Calculated properties

| crystal | space group | system | method | remark | result | measured |
|---|---|---|---|---|---|---|
| CaAgAsO4 | Cmcm | neutral As-on-Ag antisite, 28-atom cell | RS-DDH | - | calculated maximum gap around the Fermi energy 3.018 eV; calculated E_LUMO − E_HOMO 3.018 eV; total spin moment ms of the cell 2 μB; maximum local spin moment 0.708 μB | - |
| Ca8AuBi5 | #82 | Na-on-Ca substitution (site 1 of 2), x_Na = 12.5% | HSE06 | - | calculated maximum gap around the Fermi energy 0.530 eV; calculated E_LUMO − E_HOMO 0.000 eV | - |
| Y6RuI10 | #2 | - | GW (G0W0 from r2SCAN) | doubtful | calculated maximum gap around the Fermi energy 1.140 eV | - |
| K2OsO2Cl4 | #139 | - | revPBE0 | - | calculated maximum gap around the Fermi energy 4.245 eV; calculated E_LUMO − E_HOMO 4.245 eV | - |
| Li5CuO4 | C2/m | - | HSE06 | doubtful | calculated maximum gap around the Fermi energy 2.671 eV | - |
| ordered InP0.5As0.5 | #26 | - | HSE06 | - | calculated maximum gap around the Fermi energy 0.893 eV; calculated E_LUMO − E_HOMO 0.893 eV | - |
| BeCdSe2 | P-4m2 | neutral Se vacancy, 32-atom cell | DD-RSH-CAM | - | calculated maximum gap around the Fermi energy 2.791 eV; calculated E_LUMO − E_HOMO 2.791 eV | - |
| alpha-V2O5 | Pmmn | As substituting for V, 1 in 8 | DD-RSH-CAM | - | calculated maximum gap around the Fermi energy 4.175 eV; calculated E_LUMO − E_HOMO 4.175 eV | undoped V2O5 (Pmmn): band gap 2.17 eV |
| Ga2Al4P3As3 | #156 | - | PBEsol+D3 | - | calculated maximum gap around the Fermi energy 1.153 eV; calculated E_LUMO − E_HOMO 1.153 eV | - |
| Na5BrI4 | I4/mmm | Se substituting for I (site 2 of 2), 1 in 12 | GAM | - | calculated maximum gap around the Fermi energy 2.848 eV; calculated E_LUMO − E_HOMO 0.291 eV | - |
| NaBaHfNbO6 | #216 | - | PBEsol | - | calculated maximum gap around the Fermi energy 2.444 eV; calculated E_LUMO − E_HOMO 2.444 eV | - |
| YSc2N3 | #59 | - | HSE12s | - | calculated maximum gap around the Fermi energy 1.065 eV; calculated E_LUMO − E_HOMO 1.065 eV | - |
| BaGe7P12 | #148 | Al-on-Ge substitution (6-fold site), 1/14 substitution | HSE06 | - | calculated maximum gap around the Fermi energy 1.686 eV; calculated E_LUMO − E_HOMO 0.000 eV | undoped BaGe7P12 (R-3): band gap 1.6 eV (powder, diffuse reflectance) |
| InGa5Al2N8 | C222 | P substituting for N (next to 1 Al, 2 Ga and 1 In), 1 in 16 | LDA | - | calculated maximum gap around the Fermi energy 1.259 eV; calculated E_LUMO − E_HOMO 1.259 eV | - |
| NaAgCl6 | #2 | - | DD-r2SCANH | - | calculated maximum gap around the Fermi energy 2.574 eV; calculated E_LUMO − E_HOMO 2.116 eV | - |
| InAl3PAs3 | Pmm2 | Pb substituting for In, 1 in 4 | vdW-DF3-opt1 | - | calculated maximum gap around the Fermi energy 0.531 eV; calculated E_LUMO − E_HOMO 0.000 eV | - |
| Ga7P2As5 | #119 | Sb-on-As substitution (site 3 of 3), 1/10 substitution | r2SCAN | - | calculated maximum gap around the Fermi energy 1.078 eV; calculated E_LUMO − E_HOMO 1.078 eV | - |
| YSc5AlN7 | #8 | P-on-N substitution (site 2 of 7), 1/14 substitution | DD-r2SCANH | - | calculated maximum gap around the Fermi energy 1.188 eV; calculated E_LUMO − E_HOMO 1.188 eV | - |
| NaAlPb2O6 | #146 | Pd-on-Na substitution, 1/4 substitution | DD-PBE0 | doubtful: the moment doesn't fit the electron count, so bands are partly filled on this k-mesh | calculated maximum gap around the Fermi energy 0.618 eV; calculated E_LUMO − E_HOMO 0.000 eV; total spin moment ms of the cell 2 μB; maximum local spin moment 1.340 μB | - |
| strontium pyrotantalate | #12 | N-on-O substitution (3-fold site), 1/21 substitution | HISS | doubtful | calculated maximum gap around the Fermi energy 3.362 eV | undoped Sr2Ta2O7 (Cmcm): band gap 4.6 eV (powder) |
| InGa6As7 | #119 | - | HSE06 | - | calculated maximum gap around the Fermi energy 1.089 eV; calculated E_LUMO − E_HOMO 1.089 eV | - |
| In4Al2NP5 | #6 | Ge-on-Al substitution (site 2 of 2), 1/4 substitution | HSE06 | - | calculated maximum gap around the Fermi energy 0.261 eV; calculated E_LUMO − E_HOMO 0.000 eV | - |
| La3InO6 | #36 | Cd-on-In substitution, 1/4 substitution | r2SCAN | - | calculated maximum gap around the Fermi energy 2.723 eV; calculated E_LUMO − E_HOMO 0.441 eV | - |
| TaMoReSe6 | - | sheet | PBEsol | - | calculated maximum gap around the Fermi energy 1.066 eV; calculated E_LUMO − E_HOMO 1.066 eV | - |
| wurtzite aluminum nitride | - | - | r2SCANh | - | calculated maximum gap around the Fermi energy 5.670 eV; calculated E_LUMO − E_HOMO 5.670 eV | band gap 6.1 eV (direct) |
| Rb2Ag2HfS4 | #21 | - | r2SCAN+D3(BJ)-ATM | - | calculated maximum gap around the Fermi energy 2.366 eV; calculated E_LUMO − E_HOMO 2.366 eV | - |
| ordered Ga0.4Al0.6N | #139 | - | TASK | - | calculated maximum gap around the Fermi energy 3.409 eV; calculated E_LUMO − E_HOMO 3.409 eV | Ga0.4Al0.6N (alloy, wurtzite, P63mc): band gap 4.72 eV (film, 295 K, optical transmission) |
| ZnRhF6 | #148 | - | HISS | doubtful | calculated maximum gap around the Fermi energy 3.437 eV | - |
| Cu2CdSnTe4 | I-42m | Se substituting for Te, 1 in 16 | PBEsol | - | calculated maximum gap around the Fermi energy 0.306 eV; calculated E_LUMO − E_HOMO 0.000 eV | - |
| rutile tin dioxide | #136 | - | r2SCANh | - | calculated maximum gap around the Fermi energy 2.695 eV; calculated E_LUMO − E_HOMO 2.695 eV | band gap 3.7 eV (n-type) |
| B1 gallium nitride | - | - | GW (G0W0 from r2SCAN) | - | calculated maximum gap around the Fermi energy 1.754 eV; calculated E_LUMO − E_HOMO 1.754 eV | GaN (wurtzite, P63mc): band gap 3.4 eV (optical) |
| K2MnSe2 | Ibam | Zn substituting for Mn, 1 in 6 | HISS | not the ground state | calculated maximum gap around the Fermi energy 3.092 eV; calculated E_LUMO − E_HOMO 3.092 eV; total spin moment ms of the cell 25 μB; maximum local spin moment 4.562 μB | - |